I-gold monobromide (I4$_{1}$/amd) by PBE+D3(BJ) (remark: doubtful) → unit-cell edge length c 9.070 Å, ⟨d$_{NN}$⟩ 2.433 Å [experiment: a = 6.94, c = 9.252 Å (diffraction)]
Sc3InN4 (P4/mmm), -1% uniaxial strain along [100] by DFT (PBEsol) → unit-cell edge length c 9.115 Å, mass density 5.518 g cm⁻³, ⟨d$_{NN}$⟩ 2.226 Å, shortest N nearest-neighbour distance 2.199 Å, distance from N to its farthest first-shell neighbor 2.359 Å, ⟨ε$_{⊥}$⟩ 0.214 %